Simulation summary

Within DFT-PBEsol, the (10-10) facet of SnGe (P-3m1, no. 164) (slab thickness 11.1 Å, H-passivated) is found to have an electron work function of 4.32 eV.

Within DFT-PBEsol, the (10-10) facet of manganese antimonide (P6<sub>3</sub>/mmc, no. 194) (10.3 Å thick layer) is found to have a magnetic moment per atom of 1.60 μ_B/atom.

Within r²SCAN+rVV10, the (001) facet of TiVSi<sub>4</sub> (P2/c, no. 13) (4.1 Å thick layer) is found to have an average DOS within approximately ±0.2 eV of the Fermi level of 0.638 states/eV per atom.

A sheet of W2Se3S (Cm) (1 layer) was studied in SevenNet-l3i5 (machine-learned potential) (remark: doubtful: it includes the strain energy of another functional's geometry), where its heat of formation equals -0.63 eV per atom.

In the lab, bulk PdCoO2 (R-3m) shows a band gap of 0 eV (a metal, no gap). The (11-20) facet of delafossite PdCoO<sub>2</sub> (4.2 Å thick layer) was studied in DFT-PBE, where its calculated E<sub>g</sub> equals 0.00 eV.

The (11-20) facet of MgZn<sub>3</sub>O<sub>4</sub> (P3m1, no. 156) (4.8 Å thick layer) was studied in DFT (LDA), where its surface energy γ equals 1.38 J m-2.

When Li2AgSn (Fm-3m) is measured, a = 6.565 Å (diffraction). Li2AgSn (Fm-3m) was studied in DFT (LDA), where its lattice constant a equals 6.306 Å, its crystallographic density D<sub>x</sub> equals 6.369 g/cm^3, its average distance from each atom to its closest neighbor equals 2.731 Å and its minimum interatomic distance equals 2.731 Å.

A two-dimensional (2D) nanosheet of SnPtSe<sub>4</sub> was studied in HSEsol, where its ionization energy equals 6.08 eV.